Simulation summary

With r2SCAN with HSE06 band edges, we obtain for Ag2MgGeS4 (space group I-4) a p-type limit of EF − EV of 0.49 eV and an n-type Fermi-level limit below the conduction band edge of 0.85 eV. Calculations on the (10-11) surface of Ca2Zn6Ga (space group P-3m1) (ending in Ca over Zn) with r²SCAN yield a surface formation energy of 0.96 J/m^2. With r²SCAN, we obtain for the (010) surface of YPdGa2 (space group Cmcm) (ending in Pd over 2 Ga) a surface formation energy of 1.24 J/m^2. With r2SCAN+rVV10, we obtain for tetradymite (Bi2Te2S) (space group R-3m) a V/N of 31.9 Å^3/atom. In experiments on it, the volume is 32.29 Å³/atom (diffraction). With HSE, we obtain for the (121) orthorhombic perovskite scandium chromite surface (O termination above 2 O, O, O, Sc and Sc, from the bulk band edges) a VBM depth below vacuum of 7.11 eV. Calculations on a (100) slab of SrCuO2(O2) (space group P-1) (O termination above O, O and Sr) with r²SCAN yield a surface formation energy of 0.47 J/m^2. With r²SCAN, we obtain for the (100) ZrTi3Cu2 surface (space group P4mm) (a half layer of Ti2Cu termination above ZrTiCu) an outward shift δz of outer Ti atoms with respect to mid-slab of -0.16 angstrom and an outward shift δz of outer Cu atoms with respect to mid-slab of -0.24 angstrom. Calculations on the (001) BaMg2PtAg surface (space group I4mm) (a half layer of Ag termination above Ba) with r²SCAN yield a work function of 3.23 eV. With r²SCAN, we obtain for the (10-11) Sc4Ir3Zn surface (space group R-3m) (a half layer of Zn termination above Sc) an isotropic part of the surface stress tensor (positive for tension) of 1.0 N/m. Calculations on N(O) in Ba8In8O19 (space group Cm) (4b (0.22 0.11 0.26), allowed μi giving the lowest defect E_form) with r2SCAN with HSE06 band edges yield a formation energy E_f of the defect with charge 0 for a Fermi level at the top of the valence band of 2.67 eV and a formation energy E_f of the defect with charge -1 for a Fermi level at the top of the valence band of 4.02 eV. Calculations on the (100) BaSnO2 surface (space group P2_1/c) (O termination above Sn and O, from the bulk band edges) with r²SCAN yield an electron affinity (EA) of 3.51 eV. Calculations on the (101) surface of Sr2PbO4 (space group Pbam) (ending in O over O) with r²SCAN yield a surface formation energy of 0.84 J/m^2. Calculations on the (001) surface of BaY4S6 (space group Cmcm) (ending in half a plane of BaS over S) with r²SCAN yield an outward shift δz of outer Ba atoms with respect to mid-slab of -0.28 angstrom and an outward shift δz of outer S atoms with respect to mid-slab of 0.09 angstrom. Calculations on V(Ge) in SrGa2Ge2O8 (space group P2_1/c) (Wyck. 4e, frac. coords 0.44 0.7 0.06, defect's lowest-energy growth limit) with r2SCAN with HSE06 band edges (remark: further charges may be stable) yield a formation energy E_f of the defect with charge -2 for a Fermi level at the top of the valence band of 12.19 eV, a formation energy E_f of the defect with charge -3 for a Fermi level at the top of the valence band of 16.37 eV and a formation energy E_f of the defect with charge -4 for a Fermi level at the top of the valence band of 20.22 eV. With r²SCAN, we obtain for the (100) Heusler Ni2NbAl surface (a half layer of Ni termination above NbAl) a surface formation energy of 2.68 J/m^2. Calculations on a (010) slab of sanmartinite (zinc tungstate) (2 O termination above Zn, from the bulk band edges) with HSE yield a VBM depth below vacuum of 8.16 eV.